Simulation summary

| crystal | space group | functional | volume [Å³ per atom] | observed |
|---|---|---|---|---|
| Tl2CaPbI6 | R3 | r²SCAN+rVV10 | 44 | - |
| Mg2Au9Zn3 | C222 | r²SCAN | 18 | - |
| NbPd2Ag | P4/mmm | r²SCAN | 16 | - |
| MoMnB2 | Amm2, #38 | r²SCAN | 10 | - |
| Fe5Co6Ga | Immm | r²SCAN | 11 | - |
| TaCuAu2 | P4mm, #99 | r²SCAN | 16 | - |
| Cs2CuNbS4 | Fddd, #70 | r²SCAN+rVV10 | 30 | - |
| SnV6O12 | R-3, #148 | r²SCAN+U | 10 | - |
| MgTiPd2Cu2Al2 | P-4m2 | r²SCAN | 14 | - |
| Nb3SI3Br4 | P3m1 | r²SCAN+rVV10 | 28 | - |
| NiSO4 | Pnma | r²SCAN+U | 11 | NiSO4 (Cmcm): volume 10.68 Å³/atom (diffraction) |
| Ag5AuCl12 | P-1, #2 | r²SCAN+rVV10 | 24 | - |
| NaYbMnO3 | Cmcm, #63 | r²SCAN+U | 16 | - |
| Y5Ir2 | C2/c | r²SCAN | 26 | - |
| Ba2In5Ge3 | P-4m2 | r²SCAN | 28 | - |
| La4SiPS2 | P2/m, #10 | r²SCAN+rVV10 | 27 | - |
| Mn2NiGe | P4/mmm, #123 | r²SCAN | 13 | - |
| Y2AuS | Cmcm | r²SCAN | 23 | - |
| Ti3PdPt2 | Cmmm, #65 | r²SCAN | 15 | - |
| Zr6O | P-31m, #162 | r²SCAN | 20 | - |
| FeNiCu2 | R3m | r²SCAN | 11 | - |
| TaNi9Sb2 | P4/mmm, #123 | r²SCAN | 12 | - |
| Cs4Cu3F10 | C2/m, #12 | r²SCAN+U | 18 | Cs4Cu3F10 (P-1): volume 18.43 Å³/atom (diffraction) |
| Ba2BiNpO6 | C2/m, #12 | r²SCAN | 17 | - |
| Cs2NbCl2F4 | C2/m | r²SCAN+rVV10 | 23 | - |
| Cs2Sr3Br8 | C2/m, #12 | r²SCAN+rVV10 | 44 | - |
| Sc6Ga2N | Fm-3m | r²SCAN | 19 | - |
| Rb3Tl3CaBr8 | R-3m, #166 | r²SCAN+rVV10 | 40 | - |
| Cs2AgInAt6 | Fm-3m | r²SCAN+rVV10 | 44 | - |
| RhSeCl | P3m1, #156 | r²SCAN+rVV10 | 21 | - |
| Y4GeBiTe2 | P2/m, #10 | r²SCAN+rVV10 | 29 | - |
| FrGdHgSe3 | Cmcm, #63 | r²SCAN+rVV10 | 32 | - |